- Al4TeSe2S (space group P3m1, #156), -1.5% biaxial strain in the (0001) plane: PBE+D3(BJ) a-axis lattice constant 3.714 Å, c-axis lattice parameter 16.44 Å, density ρ 3.598 g/cm^3, mean distance to the closest neighbouring atom 2.458 Å, smallest first-neighbour distance of tellurium 2.592 Å, maximum distance from Te to its first-shell neighbors 2.592 Å
- Mg3Zn5S4Se4 (space group Pm, #6), -1.5% uniaxial strain along [010]: PBEsol a-axis lattice constant 9.491 Å, length of lattice vector b 3.894 Å, c-axis lattice parameter 9.502 Å, density ρ 3.997 g/cm^3, mean distance to the closest neighbouring atom 2.382 Å, smallest first-neighbour distance of selenium 2.422 Å
- SiSn (space group Cm, #8): r2SCAN+rVV10 (remark: doubtful: it includes the strain energy of another functional's geometry) formation energy 0.15 eV/atom
- MnAs2O6 (space group P-31m), -2.4% uniaxial strain along [11-20]: PBE V/N 10.8 Å³ per atom
- ZrPtS4 (space group P2/m, #10), +1.5% biaxial strain in the (100) plane: r2SCAN+D3(BJ) CBM effective mass 0.46 m_0
- CsTiBr3 (space group P63/mmc, #194), +2% uniaxial strain along [1-100]: MACE-MPA-0 (machine-learned potential) V/N 34.6 Å³ per atom; vs observed: unstrained CsTiBr3 (P63/mmc): volume = 32.27 Å³/atom (diffraction)
- RuNbO4 (space group Cmmm): LDA density of states within about 0.2 eV of the Fermi energy 0.693 states/eV per atom, maximum site-projected spin moment 0.000 Bohr magnetons
- magnesium metagermanate ilmenite, at 2.5 GPa: LDA hole conductivity effective mass (directional harmonic mean) 1.976 m_0